Task: estimate the r2SCAN meta-GGA result for the (100) surface of Sr2CuCrO3S in P4/nmm (9.7 Å film).
Answer: highest spin moment of any atom 2.456 μB

Q: What does DFT (PBEsol) give for a Mo substitutional on Mg in trirutile magnesium ditantalate (1 in 4) (remark: doubtful: two programs disagree under PBEsol)?
A: The highest spin moment of any atom is 1.122 μB.

Q: What does HSE06 hybrid DFT give for a (100)-oriented surface of Ba2SrFeO6 (barium strontium iron oxide) in #87 (11.8 Å film)?
A: The highest spin moment of any atom is 2.743 μB.

Q: What does AM05+U give for Ba2CuSi2O7 in #113?
A: The highest spin moment of any atom is 0.767 μB.

Q: What does r2SCAN meta-GGA give for ferric orthophosphate in #2?
A: The highest spin moment of any atom is 3.971 μB.
Measurements on FePO4 (Pnma) find an ordered moment of 4.15 μB (for Fe, at 2 K, by neutron diffraction, on a powder).

Task: estimate the HISS result for a (010) film of Fe2PVO7 (about 8 Å thick ({11-20} on the underlying hexagonal axes)).
Answer: highest spin moment of any atom 3.515 μB

Q: What does r2SCAN meta-GGA give for a (110)-oriented surface of Zr-Fe compound Zr3Fe in #123 (9.0 Å film) (remark: doubtful)?
A: The highest spin moment of any atom is 1.762 μB.

Task: estimate the r2SCAN meta-GGA result for Cs3MnH5 (cesium manganese hydride) in #140.
Answer: highest spin moment of any atom 3.694 μB